Computed values

When NiSb (P63/mmc) is measured, the volume is 17.28 Å³/atom (diffraction). When breithauptite (NiSb) is calculated with GGA-PBE, the volume is 17.6 Å³/atom.
Experiment gives MgH2O2 (P-3m1) a volume of 8.15 Å³/atom (diffraction). We ran PBE+D3(BJ) on brucite MgH2O2 in P-3m1 and found that its volume is 7.9 Å³/atom.
When AlBNP in No. 156 (ε_[11-20] = -0.5%, uniaxial) is calculated with GGA-PBEsol, the volume is 11.4 Å³/atom.
Experimentally, unstrained HfN (Fm-3m) has a volume of 11.53 Å³/atom (diffraction). When rock-salt HfN (-1.2% isotropic strain within the (110) plane) is calculated with GGA-PBEsol, the volume is 11.2 Å³/atom.
When Hf₃BPb in No. 221 is calculated with GGA-PBEsol, the volume is 19.1 Å³/atom.
When InAlP₂ in No. 115 (ε_[100] = -2.4%, uniaxial) is calculated with GGA-PBEsol, the volume is 22.5 Å³/atom.
We ran r²SCAN on TaWGe4 in P4/mmm and found that its volume is 15.5 Å³/atom.
As measured, ZnS (F-43m) at ambient pressure has a volume of 19.09 Å³/atom (diffraction). When zinc-blende ZnS (pressure: 6 GPa) is calculated with PET-OMAD-S (machine-learned potential), the volume is 18.0 Å³/atom.
Experiment gives ZnSe (F-43m) a volume of 22.76 Å³/atom (diffraction). When ZnSe is calculated with DFT-LDA, the volume is 21.6 Å³/atom.
Experimentally, unstrained CdTe (F-43m) has a volume of 34.01 Å³/atom (diffraction). We ran DFT-LDA on CdTe (-1% isotropic strain within the (001) plane) and found that its volume is 32.4 Å³/atom.
When unstrained Ag (Fm-3m) is measured, the volume is 17.06 Å³/atom (diffraction). We ran GGA-PBEsol on Ag (-0.75% isotropic strain within the (001) plane) and found that its volume is 16.6 Å³/atom.
Measurements on unstrained MoP (P-6m2) find a volume of 14.35 Å³/atom (diffraction). We ran PET-OMAD-S (machine-learned potential) on hexagonal MoP (ε_[0001] = +0.8%, uniaxial) and found that its volume is 14.1 Å³/atom.
When PtSn2 (Fm-3m) is measured, the volume is 22.19 Å³/atom (diffraction). When fluorite-type PtSn2 in Fm-3m is calculated with GGA-PBE, the volume is 23.9 Å³/atom.
When Ti₂MoCN₂ in No. 139 is calculated with DFT-LDA, the volume is 9.4 Å³/atom.
In the lab, unstrained CaS (Fm-3m) shows a volume of 23.03 Å³/atom (diffraction). When rock-salt CaS in Fm-3m (-0.8% biaxial strain in the (111) plane) is calculated with DFT-LDA, the volume is 21.5 Å³/atom.
We ran PET-OMAD-S (machine-learned potential) on Co2ZrSi2 in I4/mmm (at 15 GPa) and found that its volume is 12.3 Å³/atom.
Experimentally, GaN (P63mc) at ambient pressure has a volume of 11.52 Å³/atom (diffraction). When GaN (pressure: 12 GPa) is calculated with PET-MAD-S 1.6 (machine-learned potential), the volume is 10.7 Å³/atom.
In experiments on ScAs (Fm-3m), the volume is 20.39 Å³/atom (diffraction). When NaCl-type ScAs is calculated with r²SCAN, the volume is 20.5 Å³/atom.
Experiment gives LaB6 (Pm-3m) a volume of 10.26 Å³/atom (diffraction). When LaB6 in Pm-3m is calculated with DFT-LDA, the volume is 9.9 Å³/atom.
In experiments on GaP (F-43m), the volume is 20.24 Å³/atom (diffraction). When zinc-blende GaP in F-43m is calculated with PBEsol+D3(BJ), the volume is 20.0 Å³/atom.
As measured, unstrained ZrO2 (P42/nmc) has a volume of 11.16 Å³/atom (diffraction). We ran rVV10 on ZrO2 in P42/nmc (+3% biaxial strain in the (001) plane) and found that its volume is 12.2 Å³/atom.
In experiments on SnSe (Fm-3m), the volume is 27.27 Å³/atom (diffraction). When rock-salt SnSe is calculated with GGA-PBEsol, the volume is 26.2 Å³/atom.
In experiments on SnO2 (P42/mnm), the volume is 11.92 Å³/atom (diffraction). We ran revPBE+D3 on cassiterite (SnO₂) and found that its volume is 12.8 Å³/atom.
We ran r²SCAN on AlB₂ in No. 191 and found that its volume is 8.4 Å³/atom.